Computed values

We ran GFN1-xTB (tight binding) on PbSi5N8 in R-3m (+0.75% biaxial strain in the (0001) plane) and found that its atomic volume is 9.9 Å^3/atom. When TiSiC2 in P3m1 is calculated with PBEsol, the atomic volume is 11.6 Å^3/atom. When unstrained AgO4I (I41/a) is measured, the volume is 14.51 Å³/atom (diffraction). We ran vdW-DF-C09 on AgO4I in I-42m, no. 121 (-0.5% biaxial strain in the (001) plane) and found that its atomic volume is 15.3 Å^3/atom. We ran PET-OMat-S (machine-learned potential) on ZrWC2 in P-6m2, no. 187 (-1% biaxial strain in the (0001) plane) and found that its atomic volume is 11.7 Å^3/atom.